{"formula": "RbAcO₂", "sg": "R3̄m, No. 166", "xc": "DD-r2SCANH with spin-orbit coupling", "calculated E_gap [eV]": 5.35}
{"formula": "Sr2LuIn3O8", "sg": "Pmn21", "xc": "r2SCAN", "ΔH_f [eV per atom]": -2.58}
{"formula": "CdGaPS", "sg": "Pmn2₁, No. 31", "xc": "HSE06", "ΔH_f [eV per atom]": -0.62}
{"formula": "NaInH₄", "sg": "Cmcm, No. 63", "xc": "r2SCAN+rVV10", "crystal density [g/cm3]": 2.71, "energy relative to the most stable decomposition products [meV/atom]": 78, "cohesive energy E_c [eV per atom]": 2.22}
{"formula": "SrSc2O4", "sg": "Pnma", "xc": "r2SCAN", "net magnetic moment μ [Bohr magnetons per atom]": 0.00}
{"formula": "CaCu₂Al₂", "sg": "I4/mmm, No. 139", "xc": "r2SCAN", "volume per atom [A^3/atom]": 17.7}
{"formula": "In2Si3B2O10", "sg": "Fdd2", "xc": "r2SCAN", "volume per atom [A^3/atom]": 13.9}
{"formula": "KGaH₂", "sg": "Cmcm, No. 63", "xc": "r2SCAN", "crystal density [g/cm3]": 2.56, "energy relative to the most stable decomposition products [meV/atom]": -49, "cohesive energy E_c [eV per atom]": 2.40}
{"formula": "KLi₂SbS₄", "sg": "I4̄2m, No. 121", "xc": "r2SCAN, averaged at 300 K", "average effective mass of holes [mₑ]": 2.64}
{"formula": "Sb₂Br₉", "sg": "P3̄m1, No. 164", "xc": "r2SCAN+rVV10", "net magnetic moment μ [Bohr magnetons per atom]": 0.00}
{"formula": "ramsdellite TiO2", "sg": "Pnma", "experiment": "TiO2 (rutile, P42/mnm): highest zone-centre phonon 826 cm⁻¹ (Raman)", "xc": "r2SCAN", "remark": "without LO-TO splitting", "top zone-centre optical mode [cm-1]": 864}
{"formula": "AlB2-type MgB₂", "sg": "P6/mmm, No. 191", "experiment": "density 2.57 g/cm³ (hexagonal, 298 K), cohesive energy 323.3 kcal/mol (derived from formation enthalpy at 298 K)", "xc": "r2SCAN", "crystal density [g/cm3]": 2.66, "energy relative to the most stable decomposition products [meV/atom]": -29, "cohesive energy E_c [eV per atom]": 4.88, "N(E_F) [per eV per atom]": 0.22}